Q: What does DFT-PBEsol give for ordered Mg<sub>0.5</sub>Cd<sub>0.5</sub>GeAs<sub>2</sub> (No. 82) (-1% uniaxial strain along [100])?
A: The volume is 24.7 Å³/atom.

Q: What does DFT (LDA) give for MgO<sub>5</sub>TiZr (No. 36)?
A: The volume is 12.0 Å³/atom.

Q: What does DFT-HSE06 give for MnB2 (Cmmm) (remark: not the ground state; doubtful: it relaxed to a cell whose proportions differ from the given one's by over 8%)?
A: The volume is 9.0 Å³/atom.
In the lab, MnB2 (P6/mmm) shows a volume of 7.92 Å³/atom (diffraction).

Task: estimate the rigid-ion Morse (force field) result for LiNbO3-type O<sub>3</sub>SnZn (No. 161) (+4.5% uniaxial strain along [1-100]).
Answer: volume 11.3 Å³/atom